Mg2PN3 (Cmc21) was studied in AFQMC on the volume (with the RPA's size correction), where its B0 (AFQMC) equals 159.5 GPa, its AFQMC equilibrium volume equals 10.81 A^3/atom and its volume correction ΔV/V from AFQMC equals 0.3 %. In the lab, it shows a volume of 10.87 Å³/atom (diffraction).